DFT results

| formula | space group | system | experiment | theory | remark | result |
|---|---|---|---|---|---|---|
| Cs5GeSbAs2 | Pnma | - | - | HSE06 | - | calculated least direct gap 0.95 eV; density 4.18 g/cm³; energy above competing phases 0 meV/atom |
| Li2Ca6Sc4O11 | R3m | wavelength: 555, thickness: 200 | - | r²SCAN, for the best-conducting or the mean polarisation | - | energy of the lowest plasmon for the best-conducting or the mean polarisation 1.45 eV |
| MoLiO2 | F-43m | - | - | HSE06 | - | calculated band gap 2.9 eV |
| BiS2 | C2/m | (31-2) face | - | r²SCAN+rVV10 | - | surface energy 0.5 J/m2 |
| Cs4Te3SeS2 | P1 | - | - | r²SCAN+rVV10 | - | volume 39 Å³/atom |
| HfTi3 | P6/mmm | - | - | r2SCAN | - | formation energy 0.0 eV/atom |
| RuSiSe | Pmn2_1 | - | - | HSE06 | - | calculated least direct gap 1.53 eV; calculated band gap with spin-orbit coupling 1.07 eV |
| Au3Cs2 | Immm | - | - | r2SCAN | - | width of the clear window above the lowest plasmon 0.07 eV; width of the hyperbolic range of photon energy 0.52 eV; chroma C* 10; lightness L* 48; redness a* -2; yellowness b* -10 |
| Zn2Ge3O8 | P4_332 | - | - | r2SCAN | - | shear modulus 66 GPa; Young's modulus 175 GPa |
| 2H-TaLiSe2 | P6_3/mmc | - | - | r²SCAN+rVV10 | - | density 8.08 g/cm³; energy above competing phases -14 meV/atom; cohesive energy 5.00 eV/atom |
| CaCoO3 | Pnma | (100) surface | - | r2SCAN | - | surface energy 0.8 J/m2 |
| Cr3Fe2O12 | P2_1/c | - | - | r2SCAN | - | density 3.15 g/cm³; energy above competing phases -47 meV/atom; cohesive energy 4.90 eV/atom |
| PbGeF6 | R-3 | - | - | r2SCAN | - | shear modulus 26 GPa; Young's modulus 67 GPa |
| Ni2Fe | I4_1/amd | (116) face | - | r2SCAN | - | surface energy 2.2 J/m2 |
| TiYO3 | P2_1 | double counting: following, bands: r2scan, kelvin: 600, wavelength: 633 | - | r²SCAN+DMFT at 600 K with no U on the anions | - | reflectance at 633 nm by DMFT 41 %; absorption coefficient at 633 nm by DMFT 32.6 per μm; photon energy at which an insulator's absorption reaches 5 per μm by DMFT 0.8 eV; solar absorptance of an insulator's 200 nm film by DMFT 88 % |
| Ru2TiO6 | P2_12_12 | (130) face | - | r2SCAN | - | surface energy 1.1 J/m2 |
| CuAu-ordered GaAlN2 | P-4m2 | temperature: 300 | - | HSE06 | - | lattice thermal conductivity in its best direction at 300 K by the Boltzmann equation in HSE06 161.76 W/(m K); mean lattice thermal conductivity with one isotope of each element at 300 K by the Boltzmann equation in HSE06 158.58 W/(m K); share of the heat-carrying phonons' scattering that is by four-phonon collisions at 300 K by the Boltzmann equation in HSE06 2.1 %; free path beyond which half of the heat is carried at 300 K by the Boltzmann equation in HSE06 340.6 nm; lattice thermal conductivity along a at 300 K by the Boltzmann equation in HSE06 161.76 W/(m K); lattice thermal conductivity along b at 300 K by the Boltzmann equation in HSE06 161.76 W/(m K) |
| Al3Na4Ge3O12I sodalite | - | - | - | HSE06 | - | calculated least direct gap 4.85 eV |
| Cd7Si3Se13 | R3 | - | - | r²SCAN+rVV10 | - | magnetic moment 0.0 μB/atom |
| gamma-Ti3O5 | - | - | Ti3O5 (C2/m): formation enthalpy -2459 kJ/mol (298 K, Kubaschewski thermochemical tables) | r²SCAN+U | - | formation energy -3.2 eV/atom |
| Ni3Be2Zn | P-3m1 | - | - | r2SCAN | the magnetic order is undecided | largest atomic moment 0.14 μB; magnetisation 0.07 T; size of the spin polarisation at Fermi level 15 %; lead of parallel spins over the best other order 2 meV per magnetic atom |
| Zn3LaCaNaO6 | P2_12_12_1 | - | - | r2SCAN | - | volume 12 Å³/atom |
| ZnSi3P2 | I-4m2 | temperature: 300 | - | Boltzmann equation in the hybrid HSE06 | - | mean lattice thermal conductivity in HSE06 at 300 K 39.7 W/(m K); lattice thermal conductivity in its worst direction at 300 K by the Boltzmann equation in HSE06 28.07 W/(m K); ratio of the best direction's lattice thermal conductivity to the worst's at 300 K by the Boltzmann equation in HSE06 1.62; mean width of the phonons, as a share of their frequency, at 300 K by the Boltzmann equation in HSE06 0.56 %; share of the lattice thermal conductivity that is tunnelling between modes at 300 K by the Boltzmann equation in HSE06 0.21 % |
| Be3MnSe4 | I-42m | - | - | r2SCAN | - | shear modulus 38 GPa; Young's modulus 97 GPa |
| Be5LiNOF12 | P1 | - | - | HSE06+D3 | - | calculated band gap 4.6 eV |
| Ge5As5P16 | P-1 | - | - | r²SCAN+rVV10 | - | formation energy 0.0 eV/atom |
| Cd4SeS3 | Pmn21 | - | - | HSE06 | - | magnetic moment 0.0 μB/atom |
| Zr2GaC | P63/mmc | (10-10) surface | - | r2SCAN | - | work function 3.4 eV |
| HgSnS | P21/m | (001) surface | - | r²SCAN+rVV10 | - | surface energy 0.3 J/m2 |
| Ir2FeSn | P4/mmm | - | - | PBEsol | - | phonon-limited resistivity at 300 K along the best direction 43.18 μΩ cm; size of the mean spin polarisation of a current that phonons alone scatter 0.00 %; largest spin polarisation along any direction of a current that phonons alone scatter 0.00 % |
| GeTe | P213 | carriers: holes | - | HSE06 with spin-orbit coupling where it matters, at 300 K | - | density-of-states mass of the holes in HSE06 1.55 mₑ |
| NiMg | Pm-3m | - | - | r2SCAN | - | bulk modulus 97 GPa |